Calculated properties

Calculations on orthorhombic hafnium niobium platinum silicide HfNbPt2Si2 (Pmn2_1) with GAM (remark: doubtful: it includes the strain energy of another functional's geometry) yield a formation energy of -1.1 eV/atom. Calculations on alpha-AgGaO2 (R-3m) with PBEsol yield a volume of 12 Å³/atom. Experimentally, AgGaO2 (Pna21) has a volume of 13.59 Å³/atom (293 K, diffraction). With r²SCAN, we obtain for monoclinic ordered Ti3Te0.5S0.5 (C2/m) (SL with (m, n) = (2, 2)) a mean distance from S to its 9 nearest neighbours of 2.567 Å and a mean distance from Te to its 9 nearest neighbours of 2.738 Å. Calculations on NbMoW6 (Pmmm) (1 + 1 superlattice) with MS0 (remark: doubtful: it includes the strain energy of another functional's geometry) yield a formation energy of 0.0 eV/atom.